First-principles data

Formula  Space group  Case  Functional  Volume [Å³/atom]  lab value
Bi2ThLi2  P-3m1  P = 1 GPa  LDA+SOC  26  -
Ag2ZnSnS4  I-42m  at 6 GPa  DFT (PBEsol)  21  -
Mg4K2Cs2Sb3As  I4mm  -  DFT (LDA)  31  -
Zn2HgCd2Te5  R3m  ordered R3m structure with 10% unlike-atom pairs  DFT (r2SCAN)  33  -
InPt4Ce  F-43m  biaxially strained by -2% in the (001) plane  DFT (r2SCAN)  18  -
CSe2  Pbcn  -  DFT (LDA)  25  -
PdCoFe14  I4/mmm  -  MACE-MPA-0 (machine-learned potential)  12  -
W5Nb  P4/mmm  -  rMS-RPBEl  16  -
In2B3N5  I-4m2  P = 2 GPa  DFT (r2SCAN)  9  -
pre-perovskite PbTiO3  I4/m  at 15 GPa  DFT (PBEsol)  12  PbTiO3 (I4/m) at ambient pressure: volume 14.65 Å³/atom (293 K, diffraction)
ZnAu2SiS4  Pc  -  DFT (PBEsol)  21  -
AlCr3Mn2S8  R-3m  -  DFT (r2SCAN)  18  -
Al2PtIrMg4  P-6m2  -  DFT (r2SCAN)  18  -
VNbHf2N4  P-1  ordered P-1 structure with 80% unlike-atom pairs  PET-MAD-S 1.6 (machine-learned potential)  11  -
CoCr2B2  Immm  -  PET-OMat-S (machine-learned potential)  9  -
antiperovskite SnBa3O  Pm-3m  -  r2SCAN+SOC  33  volume 32.34 Å³/atom (diffraction)
Hg5BeS3Se3  P3m1  -  PET-MAD-S 1.6 (machine-learned potential)  26  -
Hg2Cd2STe3  P3m1  biaxially strained by +1% in the (0001) plane  Stillinger-Weber (force field)  32  -
La2Y3LuO9  P3m1  -0.8% biaxial strain in the (10-10) plane  DFT (PBEsol)  14  -
Ge13C3  R3m  -  DFT (PBEsol)  19  -
Sn2ZrS4Se2  C2/m  biaxially strained by -1.5% in the (001) plane  PET-MAD-S 1.6+D3(BJ) (machine-learned potential)  24  -
Sn2Co  I4/mcm  uniaxial strain ε = -1.5% along [001]  MACE-MPA-0 (machine-learned potential)  18  unstrained Sn2Co (I4/mcm): volume 18.42 Å³/atom (diffraction)
Ru2LaBaO6  P4/mmm  -  DFT (r2SCAN)  13  -
CoRhMnSi  F-43m  -  DFT (PBEsol)  12  -
Al2In4P5As  P3m1  biaxially strained by -1.6% in the (0001) plane  DFT (r2SCAN)  24  -
Bi2S3  P31c  -0.8% biaxial strain in the (0001) plane  DFT (PBEsol)  24  unstrained Bi2S3 (Pnma): volume 25.11 Å³/atom (diffraction)
BaSiF6  Fm-3m  -  DFT (PBEsol)  19  BaSiF6 (R-3m): volume 13.08 Å³/atom (diffraction)
Zn2Hg2MgS5  C222_1  -  PET-OMat-S (machine-learned potential)  23  -
Ni2B  I4/mcm  -0.5% uniaxial strain along [001]  PET-OMAD-S (machine-learned potential)  8  unstrained Ni2B (I4/mcm): volume 8.82 Å³/atom (diffraction)
AlMn2B2 MAB phase  -  biaxially strained by +1.2% in the (001) plane  hybrid DFT (HSE06)  9  unstrained AlMn2B2 (Cmmm): volume 9.35 Å³/atom (diffraction)
CO2  P4_2/mnm  P = 4 GPa  HSE06+D3  12  CO2 (Pa-3) at ambient pressure: volume 14.82 Å³/atom (150 K, diffraction)
YLa7O12  Pm  P = 6 GPa  DFT (r2SCAN)  15  -